At the DFT (r2SCAN) level, LaZn3Si (space group I4mm) shows an a-axis length of 4.199 Å, a c lattice constant of 10.63 Å, a calculated density of 6.432 g/cm^3, an average nearest-neighbor distance of 2.630 Å and a minimum nearest-neighbour distance of 2.453 Å.
At the DFT (r2SCAN) level, Al8Pt (space group #139) shows an a-axis length of 8.406 Å and a c lattice constant of 3.947 Å.
According to DFT (r2SCAN), Pb substituting for Y in Y2Sc5N7 (space group Immm) (1 in 4) has an a-axis length of 3.259 Å, a unit-cell parameter b of 4.632 Å, a c lattice constant of 23.01 Å, a doped-site bond distance d_avg, averaged over the 6 nearest neighbours of 2.427 Å and a ΔV_atom/V_atom of 0.435 %.
According to DFT (r2SCAN), wurtzite indium arsenide has an a-axis length of 4.311 Å, a c lattice constant of 7.084 Å, a calculated density of 5.528 g/cm^3, an average nearest-neighbor distance of 2.643 Å and a mean interatomic distance between arsenic and its 4 nearest neighbouring atoms of 2.645 Å. Experiment gives it a = 4.274 Å (wurtzite). Experiment gives InAs (zincblende, F-43m) a density of 5.667 g/cm³.
According to DFT (r2SCAN), Sc on the Ti site (ScTi) in Al4Cu2Ti (space group #160) (1 in 4) has an a-axis length of 2.833 Å, a c lattice constant of 45.39 Å, a doped-site bond distance d_avg, averaged over the 12 nearest neighbours of 2.867 Å and a ΔV_atom/V_atom of 1.621 %.
At the DFT (r2SCAN) level, AlGa2PAs2 (space group #5) shows an a-axis length of 5.601 Å, a unit-cell parameter b of 16.78 Å and a c lattice constant of 5.601 Å.
At the DFT (PBEsol) level, FeAl (space group Imma) shows an a-axis length of 2.997 Å, a unit-cell parameter b of 3.983 Å and a c lattice constant of 8.165 Å.
At the DFT (r2SCAN) level, Cl on the Se site (ClSe) (site 1 of 4) in Zn5CdS2Se4 (space group #156) (1 in 12) shows an a-axis length of 4.024 Å, a c lattice constant of 19.59 Å, a doped-site bond distance d_avg, averaged over the 4 nearest neighbours of 2.616 Å and a ΔV_atom/V_atom of 1.288 %.
At the DFT (r2SCAN) level, ZnCd5Se4Te2 (space group #156) shows an a-axis length of 4.378 Å and a c lattice constant of 21.60 Å.
According to DFT (PBEsol), As on the Se site (AsSe) in Sb2SeTe2 (space group #62) (1 in 8) has an a-axis length of 9.130 Å, a unit-cell parameter b of 6.023 Å, a c lattice constant of 12.10 Å, a doped-site bond distance d_avg, averaged over the 2 nearest neighbours of 2.611 Å and a ΔV_atom/V_atom of -0.060 %.
According to r2SCAN+D3(BJ), Ga5Al3TeSe7 (space group P3m1) has an a-axis length of 3.792 Å and a c lattice constant of 32.62 Å.
According to DFT (r2SCAN), H substituting for O (site 2 of 4) in YTiSi2O7 (space group C2) (4.76% H) has an a-axis length of 6.648 Å, a unit-cell parameter b of 8.630 Å, a c lattice constant of 4.676 Å, a mean dopant–nearest-neighbour distance of 1.523 Å and a ΔV_atom/V_atom of 1.212 %.
At the DFT (r2SCAN) level, W substituting for Ge in wurtzite-stannite Cu2ZnGeS4 (space group Pmn21) (1 in 4) shows an a-axis length of 7.448 Å, a unit-cell parameter b of 6.477 Å, a c lattice constant of 6.184 Å, a doped-site bond distance d_avg, averaged over the 4 nearest neighbours of 2.303 Å and a ΔV_atom/V_atom of 0.617 %.
According to DFT (r2SCAN), Zn2NiO4 (space group #74) has an a-axis length of 5.752 Å, a unit-cell parameter b of 5.778 Å and a c lattice constant of 8.512 Å.
At the DFT (r2SCAN) level, Al substituting for Ge in YPt2Ge (space group Pnma) (1 in 8) shows an a-axis length of 7.352 Å, a unit-cell parameter b of 7.050 Å, a c lattice constant of 5.625 Å, a doped-site bond distance d_avg, averaged over the 9 nearest neighbours of 2.718 Å and a ΔV_atom/V_atom of -0.035 %.
According to DFT (r2SCAN), Pb on the Sc site (PbSc) in AlB2-type scandium diboride (space group #191) (1 in 8) has an a-axis length of 3.137 Å, a c lattice constant of 3.651 Å, a doped-site bond distance d_avg, averaged over the 12 nearest neighbours of 2.677 Å and a ΔV_atom/V_atom of 3.189 %.
At the DFT (r2SCAN) level, CsCl-type iron monosilicide shows an a-axis length of 2.729 Å, a calculated density of 6.857 g/cm^3, an average nearest-neighbor distance of 2.363 Å and a mean interatomic distance between silicon and its 8 nearest neighbouring atoms of 2.363 Å. Experimentally, FeSi (P213) has a density of 6.1 g/cm³ (300 K). Experimentally, FeSi (Pm-3m) has a = 2.77 Å (film, X-ray diffraction).
According to hybrid DFT (HSE06), Co substituting for Mg (site 2 of 2) in Mg2SiO4 (space group P-3m1) (1 in 12) has an a-axis length of 5.948 Å, a c lattice constant of 4.782 Å, a doped-site bond distance d_avg, averaged over the 6 nearest neighbours of 2.101 Å and a ΔV_atom/V_atom of 0.180 %.
At the DFT (r2SCAN) level, Zr substituting for Hf in HfTi4Al2C3 (space group R3m) (1 in 4) shows an a-axis length of 3.111 Å, a c lattice constant of 49.07 Å, a doped-site bond distance d_avg, averaged over the 3 nearest neighbours of 2.261 Å and a ΔV_atom/V_atom of 0.280 %.
According to DFT (r2SCAN), RbLiCdS2 (space group C2/m) has an a-axis length of 13.27 Å, a unit-cell parameter b of 4.241 Å and a c lattice constant of 9.367 Å.
At the DFT (r2SCAN) level, Ti on the Ba site (TiBa) in cubic perovskite MoBaO3 (space group #221) (1 in 8) (remark: doubtful: the cell's symmetry or starting geometry may have kept it from a lower structure) shows an a-axis length of 4.020 Å, a doped-site bond distance d_avg, averaged over the 12 nearest neighbours of 2.786 Å and a ΔV_atom/V_atom of -1.330 %.
According to DFT (r2SCAN), Ge substituting for As (site 2 of 3) in Ga7P4As3 (space group Cm) (1 in 9) has an a-axis length of 6.785 Å, a unit-cell parameter b of 3.919 Å, a c lattice constant of 22.52 Å, a doped-site bond distance d_avg, averaged over the 4 nearest neighbours of 2.403 Å and a ΔV_atom/V_atom of 0.049 %.
According to DFT (r2SCAN), Ag on the Rh site (AgRh) in Cu2Rh (space group #164) (1 in 9) has an a-axis length of 2.628 Å, a c lattice constant of 6.282 Å, a doped-site bond distance d_avg, averaged over the 12 nearest neighbours of 2.653 Å and a ΔV_atom/V_atom of 0.942 %.
According to DFT (r2SCAN), Sb on the Sn site (SbSn) in ZrSnCl6 (space group #148) (1 in 4) has an a-axis length of 6.519 Å, a c lattice constant of 18.13 Å, a doped-site bond distance d_avg, averaged over the 6 nearest neighbours of 2.761 Å and a ΔV_atom/V_atom of -0.865 %.